DFT results

Compound & Space group & System & Functional & Remark & Result & measured \\
\hline
B2 AlFe & - & +1% strain applied along the [110] axis & PBEsol+DMFT & - & calculated bandgap 0.00 eV & unstrained AlFe (Pm-3m): band gap = 0 eV (metallic, no gap) \\
PbGe$_{3}$ & P-4m2, No. 115 & +1% equibiaxial strain in (110), other strain components zero & HSE06 hybrid DFT & - & calculated bandgap 0.00 eV & - \\
gamma-Nb$_{4}$N$_{3}$ & - & uniaxially strained by +1.5% along [110], zero transverse strain & r2SCAN meta-GGA & - & mean nearest-neighbor separation 2.180 Å; shortest Nb–neighbor distance in the first coordination shell 2.154 Å; longest Nb–X distance (X = first-shell neighbor) 2.236 Å & - \\
Ca$_{6}$SO$_{2}$I$_{6}$ & P-31m, No. 162 & - & HSE06+D3(BJ) & - & CBM effective mass 0.65 mₑ & - \\
NbTaCuSb$_{3}$ & I2$_{1}$2$_{1}$2$_{1}$, No. 24 & - & DFT-LDA & doubtful: it includes the strain energy of another functional's geometry & formation energy per atom -0.09 eV per atom & - \\
AlRhSr$_{2}$ & R3m, No. 160 & - & PET-OMat-S (machine-learned potential) & - & bulk modulus K 31 GPa & - \\
CoPd$_{3}$ & P6$_{3}$/mmc, No. 194 & -0.75% equibiaxial strain in (0001) & r2SCAN meta-GGA & - & calculated bandgap 0.00 eV & - \\
HfIrIn5 & P4/mmm & - & r2SCAN meta-GGA & - & density of states within about 0.2 eV of the Fermi energy 0.409 states/eV per atom & - \\
MoV$_{2}$Se$_{4}$Te$_{2}$ & P3m1, No. 156 & same cell size and shape as Ta$_{2}$MoSe$_{4}$Te$_{2}$ & r2SCAN meta-GGA & - & total magnetic moment per atom 0.23 Bohr magnetons per atom & - \\
α-Cs2CdI4 & P21/m & - & r2SCAN meta-GGA & - & Debye temperature Θ$_{D}$ from the average sound velocity 78.88 K & - \\
Cu$_{2}$NiRh$_{3}$ & P4mm, No. 99 & - & PET-OMat-S (machine-learned potential) & without LO-TO splitting & highest-frequency Γ mode without LO–TO splitting 249 cm⁻¹ & - \\
Ir2Cu3Al3 & P3m1 & - & AM05+SOC & - & density of states within about 0.2 eV of the Fermi energy 0.338 states/eV per atom & - \\
Ru$_{3}$ZrN$_{4}$ & Cmmm, No. 65 & - & MACE-MPA-0 (machine-learned potential) & - & volume per atom 10.5 Å³/atom & - \\
Al$_{2}$Pd$_{5}$Mg & I4/mmm, No. 139 & - & PET-MAD-S 1.6 (machine-learned potential) & - & C44 72.96 GPa; Voigt-Reuss-Hill Poisson ratio ν$_{VRH}$ 0.311; longitudinal sound velocity v$_{l}$ (polycrystalline) 4.769 km/s; v$_{t}$ (polycrystal) 2.497 km/s; Debye temperature Θ$_{D}$ from the average sound velocity 338.8 K & - \\
Cd$_{2}$SnPb$_{3}$Te$_{6}$ & P3m1, No. 156 & - & HSE06 hybrid DFT & - & a 4.492 Å; lattice parameter c 21.86 Å; theoretical density 7.524 g/cc; mean nearest-neighbor separation 3.134 Å & - \\
GaNb$_{4}$O$_{8}$ & F-43m, No. 216 & - & MACE-MPA-0 (machine-learned potential) & - & longitudinal sound velocity v$_{l}$ (polycrystalline) 6.484 km/s; v$_{t}$ (polycrystal) 3.151 km/s; Debye temperature Θ$_{D}$ from the average sound velocity 455.6 K & - \\
SnHfSe$_{4}$ & P-3m1, No. 164 & +2% equibiaxial strain in (0001), other strain components zero & optB88-vdW & - & E$_{strained}$ − E$_{unstrained}$ 8.551 meV atom⁻¹; mean biaxial stress (tension positive) 2.448 GPa & - \\
Ga$_{2}$Al$_{2}$BaO$_{7}$ & P6$_{3}$/m, No. 176 & pressurized to 4.5 GPa & AM05 & - & hole conductivity effective mass (directional harmonic mean) 2.181 mₑ & - \\
SnS$_{2}$ & - & two-dimensional (2D) nanosheet, isotropic in-plane strain of +1% & r2SCAN meta-GGA & - & ionization potential 7.19 eV & - \\
MnRu4Pb3 & I4/mmm & - & HSE06 hybrid DFT & - & density of states within about 0.4 eV of the Fermi energy 0.369 states/eV per atom; maximum site-projected spin moment 4.370 Bohr magnetons & - \\
GeF$_{4}$ & I-43m, No. 217 & pressurized to 3 GPa & r2SCAN+D3(BJ) & - & strong optical absorption onset E$_{onset}$ at 10 μm⁻¹ 6.503 eV; spectral reflectance at 589 nm 3.462 %; real part of the complex refractive index at 589 nm 1.457; imaginary part of the refractive index at 589 nm 0.000; real part of the complex refractive index at 193 nm 1.740; imaginary part of the refractive index at 193 nm 0.122 & - \\
AlScPAs & I4$_{1}$md, No. 109 & - & r2SCAN meta-GGA & - & formation energy per atom -0.89 eV per atom & - \\
HfZnCuLiS$_{4}$ & P222, No. 16 & -2% strain applied along the [010] axis & HSE06 hybrid DFT & - & CBM effective mass 0.50 mₑ & - \\
PtCoRhTa & Pmmm, No. 47 & -1% strain applied along the [001] axis & DFT-LDA & - & total magnetic moment per atom 0.06 Bohr magnetons per atom & - \\
Rb3RhH6 & Fm-3m & at 6 GPa & DSH & - & calculated bandgap 6.35 eV & - \\
Hf$_{2}$PbSrO$_{6}$ & Imm2, No. 44 & - & MN15-L & doubtful & CBM effective mass 0.47 mₑ & - \\
HfZr2PdNi3Sb4 & Pm & +1.6% biaxial strain in the (001) plane & HSE06 hybrid DFT & - & calculated bandgap 0.00 eV & - \\
C$_{13}$H$_{6}$Se$_{12}$ & P-1, No. 2 & - & r2SCAN+D3(BJ) & - & formation energy per atom 0.36 eV per atom & - \\
NiRu$_{8}$ & I4/mmm, No. 139 & - & DFT (PBEsol) & - & theoretical density 12.23 g/cc; mean nearest-neighbor separation 2.638 Å; a 7.939 Å; lattice parameter c 3.735 Å; mean distance d$_{avg}$ of the 12 nearest atoms from the Ru site 2.644 Å & - \\
Zr2Cr2CN3 & Imm2 & on the lattice of Zr2Mo2CN3 & DFT (PBEsol) & - & mean nearest-neighbor separation 2.041 Å; mean distance d$_{avg}$ of the 6 nearest atoms from the Cr site 2.080 Å & - \\
L12 Fe3Pt & Pm-3m & - & r2SCAN meta-GGA & - & a 3.743 Å; theoretical density 11.48 g/cc; mean nearest-neighbor separation 2.647 Å; shortest Fe–neighbor distance in the first coordination shell 2.647 Å; longest Fe–X distance (X = first-shell neighbor) 2.647 Å & a = 3.75 Å (L12 cubic, 300 K) \\
Ir$_{5}$Ta$_{4}$Sb$_{5}$ & I-4, No. 82 & - & revM11 & - & calculated bandgap 6.06 eV & - \\